MACE-MPA-0+D3(BJ) (machine-learned potential) predicts that monoclinic As2Se3 [P21/c] (-3% uniaxial strain along [001], other dimensions held) (remark: doubtful: it relaxed to a cell whose proportions differ from the given one's by over 8%; without LO-TO splitting) has a top optical phonon of 255 cm-1. LDA gives Pd₃In [Pm3̄m, #221] a volume of 15.3 Å³/atom. PBEsol predicts that Ga₄PAsSb₂ [R3m, #160] (at 4.5 GPa) has a volume of 23.3 Å³/atom. SevenNet-l3i5 (machine-learned potential) gives Nb6C2ON3 [Cm] (+2.4% biaxial strain in the (001) plane, other dimensions held) a lowest optical phonon at the zone centre (negative if imaginary) of 125.3 cm⁻¹. Experiment gives WO3 (P21/c) a volume of 13.24 Å³/atom (diffraction). r2SCAN predicts that gamma-WO₃ has a volume of 13.5 Å³/atom. HSE06 gives WSn₂ [I4/mcm, #140] a volume of 20.6 Å³/atom. AM05 gives Sc₂ZnAl [Pmma, #51] (remark: doubtful: it includes the strain energy of another functional's geometry) an energy of formation of -0.42 eV/atom. PBEsol gives SrAlO₃ [Pm3̄m, #221] a volume of 10.9 Å³/atom. Measurements on unstrained GdVO4 (I41/a) find a highest zone-centre phonon of 830 cm⁻¹ (Raman). HSE06 predicts that GdVO₄ [P4/nbm, #125] (-1% uniaxial strain along [110]) (remark: without LO-TO splitting) has a top optical phonon of 851 cm-1. LDA predicts that NaAgLiRhH₆ [P3m1, #156] has a mean electron mass of 0.52 m_e. PBEsol predicts that Cd₅In₂S₈ [I4̄m2, #119] (remark: doubtful) has a mean electronic relative permittivity of 6.295 and a long-wavelength refractive index (mean over directions) of 2.509. PBEsol predicts that Ni2Cu2InSn [I4mm] (remark: without LO-TO splitting) has a top optical phonon of 241 cm-1.